Calculated properties

At the SevenNet-l3i5+D3(BJ) (machine-learned potential) level, ordered Ge2.5Si0.5N4 (R-3m) shows an atomic volume of 9.8 Å³/atom. At the PBEsol level, Mg2SnGeO6 (R3) (at 8 GPa) shows an atomic volume of 10.1 Å³/atom. At the PBE level, HfZrTi2Si8 (Cm) (under an applied pressure of 2 GPa) shows an atomic volume of 15.3 Å³/atom. According to SevenNet-l3i5 (machine-learned potential), marcasite-type FeSe2 (Pnnm) (+2% biaxial strain in the (010) plane) has an atomic volume of 17.1 Å³/atom. As measured, unstrained FeSe2 (Pnnm) has a volume of 16.52 Å³/atom (198 K, diffraction). At the PET-OMAD-S (machine-learned potential) level, ordered Cu3Sn0.5Ge0.5 (Pmm2) shows an atomic volume of 13.0 Å³/atom. According to WC, YHf2Zr (Pmm2) has an atomic volume of 23.6 Å³/atom. According to PBE, SrTi2Si2 (P4mm) has an atomic volume of 27.3 Å³/atom. According to GFN1-xTB (tight binding), BAl3As4 (Amm2) (+3% (100) biaxial strain) has an atomic volume of 20.2 Å³/atom. At the PET-OMat-S+D3(BJ) (machine-learned potential) level, Ca5OSe4 (I4/mmm) (under an applied pressure of 2 GPa) shows an atomic volume of 22.6 Å³/atom. According to PET-MAD-S 1.6 (machine-learned potential), LaIr3 (R-3m) (+1.6% (0001) biaxial strain) has an atomic volume of 19.0 Å³/atom. According to PET-OMat-S (machine-learned potential), Er (Fm-3m) has an atomic volume of 30.4 Å³/atom. Experiment gives Er (P63/mmc) a volume of 30.64 Å³/atom (diffraction). At the PET-OMat-S (machine-learned potential) level, MnNiP (Pnma) shows an atomic volume of 11.3 Å³/atom. At the PBE level, Mg3FeB8 (Cmmm) shows an atomic volume of 8.9 Å³/atom. According to MACE-MPA-0 (machine-learned potential), Ta3CN2 (Imm2) has an atomic volume of 11.6 Å³/atom. According to MACE-MPA-0 (machine-learned potential), Mo2Si3C5 (P3m1) has an atomic volume of 11.4 Å³/atom. According to LDA+U, Ba3ZrHf2O9 (Cmmm) has an atomic volume of 14.1 Å³/atom. At the PBE level, ScYO3 (R3c) shows an atomic volume of 13.0 Å³/atom. At the PBE+U level, MnInF5 (Cmcm) shows an atomic volume of 15.9 Å³/atom. At the PBE level, TiTaSi4 (Amm2) shows an atomic volume of 14.7 Å³/atom. At the MACE-MPA-0 (machine-learned potential) level, AlTiNbO6 (P42nm) (under uniaxial strain of +2% in the [110] direction) shows an atomic volume of 10.8 Å³/atom. At the PET-OMat-S (machine-learned potential) level, ilmenite-type CdSnO3 (under uniaxial strain of -1.5% in the [0001] direction) shows an atomic volume of 13.5 Å³/atom. At the PW91 level, B2 TiPt shows an atomic volume of 16.1 Å³/atom. When TiPt (Pm-3m) is measured, the volume is 16.26 Å³/atom (diffraction). At the PBEsol level, CuSiO3 (Imm2) shows an atomic volume of 8.6 Å³/atom. In the lab, CuSiO3 (R-3) shows a volume of 15.50 Å³/atom (diffraction). At the PBE level, Hf2ZrMoN4 (P4mm) (under an applied pressure of 2 GPa) shows an atomic volume of 11.4 Å³/atom.